Calculated properties

Within DFT-HSE06, NaNCO in Pm is found to have a theoretical energy band gap of 5.8 eV.
BiCaBaBr in R-3m was studied in DFT-r2SCAN, where its theoretical energy band gap equals 2.2 eV.
BiAlMg$_{2}$O$_{6}$ in R3 (biaxial ε$_{∥}$ = +0.8%, (0001) plane) was studied in HSEsol, where its theoretical energy band gap equals 3.1 eV.
Within DFT-HSE06, Sn$_{2}$Zn$_{2}$Se$_{3}$Te in P4mm is found to have a theoretical energy band gap of 0.0 eV.
Within DFT-HSE06, Sn$_{2}$CsBr$_{5}$ in I4/mcm (-3% [110] uniaxial strain) is found to have a theoretical energy band gap of 3.2 eV. In experiments on unstrained Sn2CsBr5 (I4/mcm), the optical gap is 3.3 eV (powder, diffuse reflectance).
trimanganese dinitride in I4/mmm (+3% [001] uniaxial strain) was studied in DFT-HSE06 (remark: not the ground state), where its theoretical energy band gap equals 0.0 eV.
Within HSE06+D3(BJ), PtNbHfS$_{6}$ in P3m1 (+1% [11-20] uniaxial strain) is found to have a theoretical energy band gap of 0.0 eV.
Within DFT-r2SCAN, Zr2TaMn3 in P4/mmm (+1.6% uniaxial strain along [001], other dimensions held) is found to have a theoretical energy band gap of 0.0 eV.
GaAlNp in P6/mmm (biaxial ε$_{∥}$ = +3.6%, (0001) plane) was studied in DFT-HSE06, where its theoretical energy band gap equals 0.0 eV.
Within HSE06+D3, SnSSe in Pm is found to have a theoretical energy band gap of 1.4 eV. In experiments on SnSSe (alloy, P-3m1), the band gap is 1.59 eV (nanostructure, diffuse reflectance).
Within SCAN, Nb$_{2}$CaS$_{6}$ in C2/m (ε = -3% along [100], all other strain components zero) is found to have a theoretical energy band gap of 1.0 eV.
Within non-SCC DFTB+LJ (tight binding), C$_{10}$H$_{12}$N$_{2}$ in Cc (pressure: 0.5 GPa) is found to have a theoretical energy band gap of 3.8 eV.
Within HISS, InAg$_{2}$Gd in Fm-3m (+2.25% shear deformation between [110] and [001]) is found to have a theoretical energy band gap of 0.0 eV.
Within HSE06+D3(BJ), W$_{3}$VSe$_{7}$Te in P3m1 (remark: doubtful) is found to have a theoretical energy band gap of 0.5 eV.
Within HSEsol+SOC, In$_{2}$Au$_{3}$PdCa$_{2}$ in P3m1 is found to have a theoretical energy band gap of 0.0 eV.
Within r2SCAN+rVV10, ilmenite-type magnesium metastannate in R-3 is found to have a theoretical energy band gap of 3.4 eV. Experiment gives MgSnO3 (phase not stated) an optical gap of 3.38 eV (film, direct allowed, spray-deposited from 1:1 Mg:Sn solution, annealed at 500 C, Tauc plot).